Formula	Space group	System	Theory	Remark	Result	observed
RuPt	P-6m2	at 6 GPa	rev-vdW-DF2	-	volume per atom 14.4 A^3/atom	-
Bi3Te2Se	No. 164	-	PBE+D3(BJ)	-	calculated bandgap 0.00 eV	-
Zr5TaC4	No. 156	at p = 1.5 GPa	PW91	-	DOS near E_F (about ±0.2 eV) 0.527 states/eV per atom	-
LaScTa2O8	No. 8	-	LDA	doubtful: it includes the strain energy of another functional's geometry	formation energy per atom -3.52 eV per atom	-
Nb2SiC	No. 123	-	r2SCAN	-	DOS near E_F (about ±0.2 eV) 0.496 states/eV per atom; mean Fermi velocity ⟨v_F⟩ 6.080 10⁵ m/s; Voigt–Reuss–Hill shear modulus 119.0 GPa; isotropic Young's modulus in the Voigt–Reuss–Hill (VRH) scheme 299.1 GPa; second-order elastic constant C11 362.9 GPa; second-order elastic constant C12 173.4 GPa	-
LuScSi2O7	No. 5	at p = 8 GPa	HSE06	doubtful: the k-points may have missed a band edge, or a crossing of bands	calculated bandgap 6.85 eV	-
GaAlP2	P-4m2	+2.4% biaxial strain in the (110) plane, other dimensions held	PBEsol	-	ΔE vs. the undeformed cell 13.08 meV atom⁻¹; mean in-plane normal stress in the tension-positive convention 4.209 GPa	-
TiWSi4	No. 22	-	PET-OMAD-S (machine-learned potential)	-	volume per atom 13.5 A^3/atom	-
Mn2SSe	No. 187	-	LDA	-	magnetization M 0.00 μB per atom	-
W2Re2SSe7	No. 6	+1.2% [100] uniaxial strain	rVV10	-	volume per atom 21.0 A^3/atom	-
RhCo	No. 156	+2.4% biaxial strain parallel to (0001)	MACE-MPA-0 (machine-learned potential)	-	volume per atom 13.3 A^3/atom	-
Ag3Ni3Sn2	No. 187	-	PBEsol	-	DOS near E_F (about ±0.2 eV) 0.596 states/eV per atom	-
Li2ScTaRh4	No. 166	-	PET-OMat-S (machine-learned potential)	-	second-order elastic constant C44 47.13 GPa	-
NaCu2Br3	Cmcm	-	r2SCAN	-	density ρ 4.141 g/cm³; mean nearest-neighbour (NN) spacing 2.601 Å; a-axis lattice constant 9.569 Å; unit-cell parameter b 13.04 Å; lattice parameter c 5.009 Å; mean Na-site bond distance (CN = 8) 3.272 Å	-
monoclinic GaAlO3	No. 12	-3% equibiaxial strain in (001), other strain components zero	PBEsol	-	calculated lowest direct bandgap 4.149 eV	GaAlO3 (alloy, R-3c): band gap 6.45 eV (film, XPS energy-loss onset)
MgSnZn2O4	No. 111	-	PBEsol	-	calculated bandgap 0.65 eV	-
WS2	-	sheet, -1% biaxial strain in its plane	PBEsol	-	mean nearest-neighbour (NN) spacing 2.393 Å; thickness t measured between outermost atomic centres 3.159 Å; smallest first-neighbour distance of tungsten 2.393 Å; longest center-to-vertex distance in the W coordination polyhedron 2.393 Å	-
AlGa3Sb4	No. 215	-2.4% biaxial strain parallel to (110)	PBE	doubtful: the gap is so narrow that the bands may be crossed or inverted	calculated bandgap 0.11 eV	-
rubidium hexafluorophosphate (RbPF6)	No. 148	-	r²SCAN+D4	-	calculated bandgap 8.66 eV	-
beta-Mg2P2O7	C2/m	+0.8% biaxial strain in the (001) plane	PBE0@PBE	-	calculated bandgap 8.15 eV	-
lithium manganese dioxide (LiMnO2)	No. 13	shear strain of +4.5% between the [001] and [010] directions	PBE	-	mean nearest-neighbour (NN) spacing 1.949 Å; smallest first-neighbour distance of manganese 1.902 Å; longest center-to-vertex distance in the Mn coordination polyhedron 1.946 Å	-
In6WO12	No. 148	+2% [11-20] uniaxial strain	PBEsol	-	volume per atom 12.3 A^3/atom	unstrained In6WO12 (R-3): volume 12.19 Å³/atom (diffraction)
AlIn3Sb2As2	No. 6	-	PBEsol	-	volume per atom 29.9 A^3/atom	-
SnSc2Se4	-	two-dimensional (2D) nanosheet	HSE06	doubtful	E_vac − E_CBM 4.69 eV	-
PtSbTe3	No. 166	-	rev-vdW-DF2	-	volume per atom 27.4 A^3/atom	-
Na4Mg2CS2	No. 123	-	PET-OMat-S (machine-learned potential)	-	formation energy per atom -0.16 eV per atom	-
tungstyl chloride (WO2Cl2)	No. 26	-1% [100] uniaxial strain	PBEsol	doubtful	CBM effective mass 0.65 mₑ	-
Ba3SrBi2O9	No. 164	-	SevenNet-0 (machine-learned potential)	-	formation energy per atom -2.01 eV per atom	-
Ta5WN6	No. 25	-	r2SCAN	-	formation energy per atom -1.16 eV per atom	-
chalcopyrite magnesium silicon diphosphide	No. 122	-	GLLB-SC	-	orientationally averaged effective hole mass (harmonic average) 0.391 mₑ	-
As2GaN3	No. 6	-	PBE	doubtful: it includes the strain energy of another functional's geometry	formation energy per atom 0.41 eV per atom	-
CdZn2S3	No. 156	-1.2% biaxial strain parallel to (0001)	PET-MAD-S 1.6 (machine-learned potential)	-	volume per atom 21.1 A^3/atom	-